Simulation summary

We ran r2SCAN+rVV10 on Pb₃SbTe₂(011̄1) (P3̄m1) and found that its surface energy γ is 0.4 J/m^2. We ran HSE06 with spin-orbit coupling where it matters, at 300 K on InS (P31m) (carriers: holes) and found that its HSE06 density-of-states hole mass mdh is 2.96 m₀. We ran r²SCAN on Ti₃Se₄(112̄0) (P6₃/m) and found that its surface energy γ is 0.6 J/m^2. We ran r²SCAN on Sn₂SiS₄ (Pnma) and found that its V/N is 26 Å³ per atom. We ran r²SCAN on SrPt2As2 (Pbcn) (temperature: 300) and found that its c-axis lattice thermal conductivity at 300 K from the Boltzmann transport equation with r2SCAN is 4.62 W/mK. When Sc₅As₂Te₄(101) (P2/m) is calculated with r²SCAN, the surface energy γ is 0.6 J/m^2. When Cu₂K₄O₃ (C2/c) is calculated with r2SCAN+U, the shear modulus is 11 GPa and the E-modulus is 29 GPa. We ran phonons alone in r2SCAN, at 300 K on TiSc₃B₈ (P6/mmm) (spin-orbit: if heavy) and found that its phonon-limited electrical resistivity at 300 K is 10.90 μΩ-cm and its conduction-electron mean free path at 300 K calculated with r2SCAN plus any correction for spin-orbit interaction is 14.3 nm. We ran Boltzmann equation in PET-MAD, on a structure that the potential relaxed and DFT didn't on RhSbTe (P2₁3) (temperature: 300) and found that its relative coherence contribution to the lattice thermal conductivity at 300 K (BTE, machine-learned potential) is 1.48 %, its four-phonon scattering rate normalized to the total rate for heat-carrying phonons at 300 K (BTE with MLP force constants) is 4.2 %, its phonon mean free path at 50% cumulative lattice thermal conductivity at 300 K (BTE, machine-learning potential) is 90.9 nm, its lattice thermal conductivity along the a axis at 300 K from the Boltzmann transport equation with a machine learning interatomic potential is 17.67 W/mK, its phononic thermal conductivity κph parallel to the crystallographic b axis at 300 K from the BTE with a machine learning potential (MLP) is 17.67 W/mK and its κL along c at 300 K (MLIP-BTE) is 17.67 W/mK. When Si₇P₈ (C2/m) is calculated with HSE, the enthalpy of formation is -0.2 eV per atom. We ran AMSET without the carriers' screening of phonons (r2SCAN's bands fitted to HSE06's, with spin-orbit coupling) on VCu₂KTe₄ (Ama2) (temperature: 600, bands: hse06, carriers: holes, doping: 19) and found that its AMSET-calculated hole mobility μh at 600 K is 9 cm²/Vs, its hole mobility μh at 600 K along the second-highest-mobility axis (AMSET) is 9 cm²/Vs, its ratio of POP to total scattering rate for holes in the pristine crystal at T = 600 K is 97 %, its polar optical phonon scattering rate of holes in the pure crystal at 600 K is 220.9 per ps, its μh (p = 10¹⁹ cm⁻³, 600 K, AMSET) is 8 cm²/Vs and its AMSET electrical conductivity at 600 K for a hole concentration of 10¹⁹ cm⁻³ is 14 S/cm. We ran r²SCAN on LaSeS (P2₁/c) and found that its shear modulus is 40 GPa and its E-modulus is 101 GPa. When Ga₉ZnNb₄ (Cmmm) is calculated with GGA-PBEsol, the enthalpy of formation is -0.3 eV per atom. When Pb2AsS (R-3m) is calculated with r2SCAN+rVV10, the shear modulus is 14 GPa and the E-modulus is 38 GPa. When Ti₄GeN₃ (P6₃/mmc) is calculated with r²SCAN, the calculated density is 5.73 g/cm3, the energy relative to the most stable decomposition products is 10 meV atom⁻¹, the cohesion energy is 6.24 eV per atom and the density of states at the Fermi energy is 0.45 per eV per atom. When Mg₉Ca₅LiP₉S (P3m1) (gap: G0W0, wavelength: 589, thickness: 500) is calculated with r2SCAN with independent particles and G0W0's gap, the variation of the optical absorption onset with polarisation is 0.01 eV, the optical absorption coefficient α at 589 nm is 0.00 per μm, the maximum theoretical power conversion efficiency (PCE) of a solar absorber layer 500 nm thick is 0.3 % and the IPA optical dielectric constant is 6.10. We ran r²SCAN on FeMnGe₂ (P2₁) and found that its enthalpy of formation is 0.0 eV per atom. We ran r²SCAN on ScHS (P2₁3) and found that its net magnetic moment μ is 0.0 μB per atom. We ran the Boltzmann equation for a metal (on r2SCAN's electron-phonon coupling, with PBEsol's spin-orbit correction) on LiPtAl2 (Fm-3m) (spin-orbit: if heavy) and found that its ρph(300 K) from r2SCAN with any SOC correction is 6.80 μΩ-cm, its phonon-limited resistivity at 300 K along the most conductive direction (r2SCAN, with any spin-orbit correction) is 6.80 μΩ-cm, its ρ_max/ρ_min over directions (r2SCAN, SOC-corrected where applicable) is 1.00, its conduction-electron mean free path at 300 K calculated with r2SCAN plus any correction for spin-orbit interaction is 18.6 nm, its Drude transport lifetime τtr at T = 300 K is 16.1 fs and its 300 K resistivity of 8-nm-wide square nanowires from r2SCAN, corrected for spin-orbit interaction where applicable is 18.2 μΩ-cm. We ran HSEsol on Sc₂CdO₄ (Pnma) and found that its net magnetic moment μ is 0.0 μB per atom. Experiment gives MgGeN2 (Pna21) a band gap of 4.28 eV (film, optical transmittance). When MgGeN₂ (I4̄2d) is calculated with HSE, the calculated bandgap energy is 4.0 eV. When α-Ca₃N₂ is calculated with r²SCAN, the incompressibility is 73 GPa. We ran G0W0 from r2SCAN (with r2SCAN's spin-orbit coupling added) on Tl2Si2O5 (Fm-3m) and found that its calculated Eg^dir (G0W0+SOC) is 5.40 eV and its calculated direct QP gap minus fundamental QP gap (G_0W_0, SOC included) is 0.00 eV. When marcasite-type RuP₂ (Pnnm) is calculated with strained cells' stresses (r2SCAN), the longitudinal elastic constant supplied to AMSET is 404 GPa.